DFT results

Formula, Space group, System, Functional, Atomic volume [Å3/atom], observed
LaSc₂F₃At₆, No. 8, -, HSE06+D3(BJ), 27.3, -
Cd3GeN, Pm-3m, -, N12, 18.7, -
Ti₂ZrS₄Se₂, No. 156, -, r²SCAN+D3(BJ), 21.2, -
Zr2CuZn, P4/mmm, -, AM05, 17.3, -
Co₂CdGe₂, No. 164, -, HISS, 14.3, -
PtAg₃, No. 221, -, LDA, 15.6, -
BaSbO₃, No. 146, -, r2SCAN, 17.2, -
Ba₂AgCu, No. 160, ε_biax = -3% in the (112̄0) plane, MACE-MPA-0 (machine-learned potential), 38.9, -
Ti₆Al₂O, No. 225, -, r²SCAN+D3(BJ), 14.7, -
Mg₃Sr, No. 225, -, vdW-DF-cx, 27.7, -
CGeSi₆, No. 8, -, HISS, 17.3, -
Cd4Zn3S5Te2, R3m, at 4.5 GPa, HISS, 23.5, -
NiTe2, Pa-3, -, SOGGA, 20.6, NiTe2 (P-3m1): volume = 22.94 Å³/atom (diffraction)
Cu₂CdSnSSe₃, No. 8, -, PET-OMAD-S (machine-learned potential), 23.1, -
CaLaIn₄, No. 44, -, HSE06, 28.0, -
ordered Sr₀.₅Ca₀.₅Al₂O₄, No. 6, -, rigid-ion Morse (force field), 10.7, -
C15 ZrCo₂, No. 227, under uniaxial strain of +0.8% in the [001] direction, PBEsol, 13.2, unstrained ZrCo2 (Fd-3m): volume = 13.89 Å³/atom (diffraction)
Sc₃RuAl₂, No. 123, -, r2SCAN, 18.3, -
Al₂In₂BiAsSb₂, No. 42, -, MACE-MPA-0 (machine-learned potential), 31.9, -
Ba₂SrPd₆Sn₃, No. 12, -, HSE06, 25.4, -
ordered CdSnP₁.₅Sb₀.₅, No. 5, -, HSE06, 27.6, -
CoNiAl₄, No. 123, -, r²SCAN+rVV10, 14.8, -
Ti2IrN, R-3m, -, r²SCAN+SOC, 12.3, -
GaBP2, R3m, +3% uniaxial strain along [1-100], PET-MAD-S 1.6+D3(BJ) (machine-learned potential), 15.8, -
TaAgPtPd, No. 119, -, optPBE-vdW, 16.3, -
MgGeP2O8, C2/m, +1% uniaxial strain along [001], r²SCAN+D3(BJ), 10.4, -
Cd3Hg2SeTe4, R3m, -, r2SCAN, 34.0, -
PbMg₄Te₃Se₂, No. 12, -, PBEsol, 25.1, -
Ga₃AlP₃N, No. 160, -, PET-OMat-S (machine-learned potential), 18.2, -
Al₃NPAs, No. 156, at a pressure of 16 GPa, r²SCAN0, 15.3, -
potassium tantalum oxide, No. 148, -, PBEsol, 15.1, "KTaO3 (Pm-3m): volume = 12.69 Å³/atom (298 K, diffraction)"
TaWSi₂C₄, No. 156, -, MS-PBEl, 11.9, -